HSE06 with spin-orbit coupling run on cubic BAs, r2SCAN-optimized structure finished: calculated E_g^dir = 3.89 eV [measured: smallest direct gap 4.12 eV (zinc blende, 300 K, spectroscopic ellipsometry)]
HISS run on γ-CuCl, r2SCAN-optimized structure finished: calculated E_g^dir = 3.12 eV [measured: band gap 3.35 eV]
vdW-DF-cx run on HoPO4 (space group I41/amd) (remark: 4f levels left out) finished: calculated E_g^dir = 6.12 eV
PBE0 run on BaSm2Ti4O12 (space group Pm) (remark: 4f levels left out) finished: calculated E_g^dir = 4.61 eV
r2SCANh run on Pb3(B3O7)(NO3) (space group Pnma, #62) finished: calculated E_g^dir = 4.41 eV
r2SCANh run on SmBiW2O9 (space group Pnma) (remark: 4f levels left out) finished: calculated E_g^dir = 4.45 eV
HSEsol run on α-Li3BO3 finished: calculated E_g^dir = 7.26 eV
HSE06+D3 run on Cs2Sb (space group Pnma, #62) finished: calculated E_g^dir = 1.16 eV